First-principles data

Formula, Symmetry, Method, Mean atomic volume [Å^3/atom], experiment
SrFe12O19, P63/mmc, DFT-PBEsol, 9.2, "volume = 10.81 Å³/atom (293 K, diffraction)"